Simulation summary

compound  space group  case  expt.  functional  remark  average volume per atom [Å³/atom]
strontium ruthenium niobium oxide (Sr$_2$RuNbO$_6$)  #123  -  -  MACE-MPA-0 (machine-learned potential)  -  13.3
fcc lanthanum metal  #225  -  volume 37.30 Å³/atom (diffraction)  LDA  -  32.1
wurtzite mercury(II) telluride  -  ε$_{biax}$ = -1.5% in the (11$\bar{2}$0) plane  unstrained HgTe (F-43m): volume 33.70 Å³/atom (diffraction)  Stillinger-Weber (force field)  -  33.2
rock-salt thulium monophosphide  -  -  -  r²SCAN+D4  not the ground state  21.9
KBe2BO3F2  R32  +0.8% uniaxial strain along [11-20]  unstrained KBe2BO3F2 (R32): volume 11.78 Å³/atom (diffraction)  PET-OMat-S (machine-learned potential)  -  12.5
iron orthovanadate (FeVO$_4$)  #65  P = 15 GPa  FeVO4 (Cmcm) at ambient pressure: volume 11.86 Å³/atom (diffraction)  MACE-MPA-0 (machine-learned potential)  -  9.7
hcp titanium  -  ε$_{biax}$ = -0.8% in the (10$\bar{1}$0) plane  unstrained Ti (P63/mmc): volume 17.64 Å³/atom (diffraction)  MEAM (force field)  -  17.5
calcium lead fluoride (CaPbF$_4$)  #166  -  -  PBEsol  -  15.2
beryllium cadmium mercury telluride (BeCd$_2$HgTe$_4$)  #6  -  -  revPBE  doubtful: the cell isn't fully relaxed  33.7
Ga$_4$NAs$_3$  #121  -  -  GFN1-xTB (tight binding)  -  20.6
rhenium molybdenum oxide (ReMoO$_6$)  #129  ε$_{biax}$ = -4.5% in the (001) plane  -  r2SCAN  -  14.3
LiBiGe$_2$O$_6$  #123  -  -  PET-OMat-S (machine-learned potential)  -  10.9